Task: estimate the DFT-PBEsol result for Mn3Pt in Pm-3m (remark: not the ground state; doubtful).
Answer: volume 12 Å³/atom
Measurements on it find a volume of 14.08 Å³/atom (diffraction).

Task: estimate the DFT-r2SCAN result for LiCa$_3$MgB$_3$N$_6$ in R$\bar{3}$m (biaxially strained by +3.6% in the (0001) plane, cell otherwise fixed).
Answer: strain energy E$_s$ 22.33 meV per atom and average in-plane stress (tensile positive) 7.615 GPa

Task: estimate the PBE+U result for CsMnMo2O8 in P-1.
Answer: volume 20 Å³/atom

Task: estimate the PW91 result for VGaC2 in #160 (remark: doubtful: it includes the strain energy of another functional's geometry).
Answer: enthalpy of formation 0.3 eV/atom